Formula  Space group  System  lab value  Functional  Remark  Result
In2GeSTe2  #156  -  -  SOGGA11  doubtful: it relaxed to a cell whose proportions differ from the given one's by over 8%  E_f -0.28 eV/atom
ScCd2  P6/mmm  on the lattice of ScZn2  -  r2SCAN meta-GGA  without LO-TO splitting  highest Γ-point phonon frequency 286 cm⁻¹
Mg6La4AgAu  Fmm2  -  -  SevenNet-l3i5 (machine-learned potential)  doubtful: it relaxed to a cell whose proportions differ from the given one's by over 8%  atomic volume 27.7 Å³ per atom
NaGeSb  #156  -  -  SCAN  -  atomic volume 27.5 Å³ per atom
Pd2PtAl  P4/mmm  -  -  LAK  -  E_f -0.54 eV/atom
Cu2Ga2SeTe3  #5  -1.2% equibiaxial strain in (001)  -  DFT (PBEsol)  -  atomic volume 25.0 Å³ per atom
BaZrCo2  #123  -  -  MACE-MPA-0 (machine-learned potential)  -  lowest zone-centre optic mode frequency (negative when imaginary) 64.81 cm⁻¹
SrLa2O4  C2/m  -  -  rVV10  without LO-TO splitting  highest Γ-point phonon frequency 547 cm⁻¹
Mn2InAl  P4/mmm  on the lattice of Mn2InGa  -  SCAN+rVV10  -  magnetic moment per atom 1.70 Bohr magnetons per atom
GeNi3Si2  P4mm  on the lattice of PtNi3Si2  -  DFT-LDA  -  electronic density of states near the Fermi level (within about 0.2 eV) 0.439 states/eV per atom
HfTe2  #186  +1% equibiaxial strain in (0001)  -  r²SCAN+rVV10  without LO-TO splitting  highest Γ-point phonon frequency 185 cm⁻¹
RbAgZnS2  #15  at the lattice parameters of RbNaZnS2  unstrained RbAgZnS2 (alloy, I4/mmm): band gap = 2.05 eV (UV-vis diffuse reflectance)  r2SCAN meta-GGA  -  computed energy band gap 1.48 eV